* Zn₄Si₃GeO₁₂ (space group P1̄), under 10 GPa: hybrid DFT (HSE06) calculated smallest direct gap 5.761 eV
* AgCu₂Al₄ (space group Cmmm), lattice fixed to that of RhCu₂Al₄: DFT (LDA) density of states within about 0.2 eV of the Fermi level 0.280 states/eV per atom
* La₂Ru₂CPb₂ (space group C2/m), under 2 GPa: DFT-PBEsol density of states within about 0.2 eV of the Fermi level 0.575 states/eV per atom
* Pd3Zn (space group Fm-3m): DFT (r2SCAN) volume 14.7 Å³ per atom
* Cu3Sc3SiSe8 (space group P-4): MGGAC calculated smallest direct gap 1.754 eV
* KLiMnO2 (space group C2/m), spins alternating (010) planes: LDA+U (remark: doubtful: it includes the strain energy of another functional's geometry) energy relative to the ferromagnetic start -0.78 meV per Mn atom
* antiperovskite Co₄N: WC density of states within about 0.2 eV of the Fermi level 1.337 states/eV per atom, spin polarisation near the Fermi level -79.01 %, largest spin moment on one atom 1.886 μB; vs measured: Co4N (Pm-3m): ordered moment = 1.48 μB (film, for Co, 300 K, XMCD)
* Ba₄In₄AsP₃ (space group Pm): DFT-PBEsol density of states within about 0.4 eV of the Fermi level 0.221 states/eV per atom
* Y₄CGa₂ (space group I4/mmm): SevenNet-l3i5 (machine-learned potential) (remark: doubtful: it relaxed to a cell whose proportions differ from the given one's by over 8%) shear modulus (Hill average) 27.68 GPa, Young's modulus (Hill average) 73.09 GPa, elastic constant C11 138.1 GPa, elastic constant C12 27.55 GPa, elastic constant C13 37.38 GPa, elastic constant C33 128.8 GPa
* C6H2B2Cl2O4 (space group P-1), at 2 GPa: r²SCAN+D3(BJ) calculated band gap 3.44 eV
* Ti₈AgAuAl₆ (space group I4/mmm): DFT (r2SCAN) density 5.449 g/cm³, mean distance to the nearest neighbour 2.813 Å, lattice constant a 3.993 Å, lattice constant c 32.47 Å, mean distance from the Al site to its 12 nearest neighbours 2.830 Å
* Mo₄TaN₄ (space group I4/m): DFT-PBEsol formation energy -0.56 eV per atom
* Pt5Ni3 (space group P4/mmm), spins alternating (110) planes: DFT-PBEsol magnetic moment 0.00 μB per atom
* Cs₂SnBrCl₃I₂ (space group Amm2): GW (G0W0 from HSE06) calculated band gap 3.48 eV
* Pt₂Au₃ (space group I4/mmm): DFT (r2SCAN) density of states within about 0.2 eV of the Fermi level 0.472 states/eV per atom, shear modulus (Hill average) 34.04 GPa, Young's modulus (Hill average) 96.52 GPa, elastic constant C11 258.9 GPa, elastic constant C12 153.8 GPa, elastic constant C13 177.4 GPa
* Se₃Te₂ (space group Cc), under biaxial strain of +1.2% in the (001) plane: rev-vdW-DF2 calculated band gap 0.70 eV; vs measured: Te0.4Se0.6 (alloy, P3121): band gap = 1.25 eV (film, transmittance and reflectance)
* Sr₂Cu₂ZnO₂S₂ (space group I4/mmm): DFT (r2SCAN) volume 15.8 Å³ per atom
* monoclinic ZrO₂: hybrid DFT (HSE06) shortest distance from Zr to its first shell of neighbours 2.049 Å, longest distance from Zr to its first shell of neighbours 2.265 Å
* Al₂GaP₂As (space group I4mm), under biaxial strain of +1.5% in the (110) plane: hybrid DFT (HSE06) density of states within about 0.2 eV of the Fermi level 0.319 states/eV per atom
* Zn2N (space group P42/mnm), on the lattice of Co2N: hybrid DFT (HSE06) calculated band gap 0.00 eV
* La3Al15Ge5O37 (space group Cc): DFT (r2SCAN) (remark: doubtful: the cell isn't fully relaxed) volume 10.3 Å³ per atom
* TlLi₂BiCl₆ (space group R3̄), under 2 GPa: GLLB-SC hole mass (harmonic mean over directions) 0.744 m_e
* SrCu₂O₂ (space group I4₁/amd), under biaxial strain of -2% in the (100) plane: hybrid DFT (HSE06) electron effective mass 0.37 electron masses
* Ru4PtGa5 (space group P4/mmm): TM density of states within about 0.2 eV of the Fermi level 0.685 states/eV per atom
* CaO₂ (space group I4/mmm): MACE-MPA-0 (machine-learned potential) formation energy -2.06 eV per atom; vs measured: formation enthalpy = -661 kJ/mol (298 K)
* Cs₂CuNiCl₆ (space group P3̄m1): WC (remark: doubtful: it includes the strain energy of another functional's geometry) formation energy -1.21 eV per atom
* MoMnIrGe (space group F4̄3m), under uniaxial strain of +2% in the [001] direction: PBEsol+DMFT calculated band gap 0.00 eV
* Ba₂Pt₃CuSn₄ (space group P4̄m2): DFT (r2SCAN) formation energy -0.75 eV per atom
* LuSc₅SiSe₃S₂ (space group Cm): optB88-vdW (remark: doubtful: it includes the strain energy of another functional's geometry) formation energy -1.78 eV per atom
* Hg₂Mg₅S₄Se₃ (space group R3m), under biaxial strain of +1.5% in the (112̄0) plane: PET-MAD-S 1.6+D3(BJ) (machine-learned potential) energy relative to the unstrained cell 2.664 meV/atom, mean in-plane stress, positive in tension 1.175 GPa
* C12H14Cl4N4O2Pt (space group P-1): DFT (LDA) (remark: doubtful) hole mass (harmonic mean over directions) 7.672 m_e
* CsK₂Au₃C₆ (space group C2/m): optB88-vdW calculated band gap 2.04 eV